Formula  System  Method  Result  experiment
L10 FePt  -  DFT-PBEsol  average DOS within approximately ±0.2 eV of the Fermi level 0.644 states/eV per atom; average band velocity magnitude at E_F 5.069 10⁵ m/s; spin polarisation near the Fermi level -35.52 %; max. atomic spin moment m_s 2.851 μB  ordered moment = 2.8 μB (for Fe, by neutron diffraction, on a bulk sample)
L11 PtCo  (11-20) surface, 6.7 Å thick  DFT-PBEsol  average DOS within approximately ±0.2 eV of the Fermi level 1.223 states/eV per atom; spin polarisation near the Fermi level -64.24 %; max. atomic spin moment m_s 1.983 μB  -